Calculated properties

- Sn₈PbSi (space group I4̄, tetragonal): r2SCAN average DOS within approximately ±0.2 eV of the Fermi level 0.031 states/eV per atom
- NbWMo₂ (space group Imm2, orthorhombic): optB88-vdW average volume per atom 16 Å^3/atom
- rhombohedral perovskite lanthanum aluminium oxide: PBEsol (remark: without LO-TO splitting) maximum zone-center phonon frequency (no LO-TO splitting) 755 1/cm
- NbIrPb (space group F4̄3m, cubic): HSE06 calculated density 13.35 g/cm3, mean nearest-neighbour distance 2.709 Å, cell length a 6.257 Å, average distance from the Pb site to its 4 nearest neighbors 2.709 Å
- TaSe₂ (tantalum(IV) selenide) (space group R3̄m, rhombohedral), +3% biaxial strain parallel to (0001): r2SCAN+D3(BJ) average volume per atom 23 Å^3/atom [experimental value: unstrained TaSe2 (P63/mmc): volume 21.67 Å³/atom (diffraction)]
- AuGeTe₄ (space group C2/m, monoclinic), +1.2% biaxial strain parallel to (010): rev-vdW-DF2 average DOS within approximately ±0.2 eV of the Fermi level 0.581 states/eV per atom, energy relative to the unstrained structure 1.925 meV atom⁻¹, mean in-plane stress (negative in compression) 0.888 GPa
- WRu₂Zn (space group Fm3̄m, cubic): PBEsol+DMFT long-time d-shell moment in the paramagnet (maximum over sites) 0.051 μB, max. d-shell μ_inst 1.463 μB, quasiparticle mass renormalisation 1.068
- CsRbTe (space group P4/nmm, tetragonal), +1.5% biaxial strain parallel to (001): PBEsol+D3(BJ)-ATM energy relative to the unstrained structure 1.436 meV atom⁻¹, mean in-plane stress (negative in compression) 0.306 GPa
- MgCu₂B₂ (space group I4/mmm, tetragonal): MACE-MPA-0 (machine-learned potential) B_0 102 GPa
- ordered In₀.₂Ga₀.₈As (space group I4̄, tetragonal): PET-OMAD-S (machine-learned potential) min. optical phonon freq. at Γ (imag. as negative) 69.20 1/cm, mean phonon thermal conductivity κ_ph at a temperature of 300 K 15.25 W/mK, lattice thermal conductivity κ_⊥ (normal to c) at 300 K 15.54 W/mK, c-axis component of the lattice thermal conductivity tensor at 300 K 14.65 W/mK, isotopically pure lattice thermal conductivity κ_pure at 300 K, averaged over x, y and z 15.33 W/mK
- CaHgCl₂ (space group R3̄m, rhombohedral): r2SCAN average volume per atom 33 Å^3/atom
- Ga₆P₂As₃Sb (space group P4̄m2, tetragonal): LAK theoretical bandgap energy 1.2 eV
- MgSc₂Pd₃ (space group P4/mmm, tetragonal), uniaxial strain ε = +3.6% along [110]: PET-OMat-S (machine-learned potential) energy relative to the unstrained structure 6.680 meV atom⁻¹, tension-positive uniaxial stress 3.398 GPa
- CuGeP2 (space group I-42d): HSE12 theoretical bandgap energy 0.0 eV
- Pb₄SnS₃Se₂ (space group Imm2, orthorhombic), -1% biaxial strain parallel to (100): r2SCAN (remark: without LO-TO splitting) maximum zone-center phonon frequency (no LO-TO splitting) 222 1/cm
- InGa2N3 (space group Imm2), +1% biaxial strain in the (100) plane: GFN1-xTB (tight binding) energy relative to the unstrained structure 1.552 meV atom⁻¹, mean in-plane stress (negative in compression) 1.742 GPa
- TiW₂C₂ (space group Immm, orthorhombic): PBEsol min. optical phonon freq. at Γ (imag. as negative) 159.1 1/cm, electron-phonon coupling constant λ 0.410, electronic mean free path at T = 300 K 6.524 nm
- NbMoAs2 (space group Imm2): PET-OMat-S (machine-learned potential) B_0 170 GPa
- NaAlP2Se3S3 (space group P1): rVV10 min. optical phonon freq. at Γ (imag. as negative) 64.59 1/cm
- PdSe₂Br₂Cl₄ (space group P1̄, triclinic), at 6 GPa: LDA (remark: doubtful: the cells may differ in a second way, such as a distortion that only some of them made, so their differences needn't come from the stated change) theoretical bandgap energy 1.0 eV
- Ba₂SrPbPt₂O₆ (space group Cm, monoclinic): BLYP theoretical bandgap energy 0.3 eV
- W₂IrNi (space group Pmm2, orthorhombic): MACE-MPA-0 (machine-learned potential) ΔE_f -0.1 eV atom⁻¹
- ordered Cd₀.₂₅Zn₀.₇₅S₀.₇₅Te₀.₂₅ (space group P3m1, trigonal), uniaxial strain ∥ [11̄00]: +1.5%, transverse dimensions constant: Stillinger-Weber (force field) (remark: without LO-TO splitting) maximum zone-center phonon frequency (no LO-TO splitting) 434 1/cm
- Cs₂NaRhI₄Br₂ (space group C2/m, monoclinic), using the Rb₂NaRhI₄Br₂ cell parameters: PBEsol min. optical phonon freq. at Γ (imag. as negative) 23.79 1/cm, average high-frequency dielectric constant 4.265, polarization-averaged long-wavelength refractive index 2.065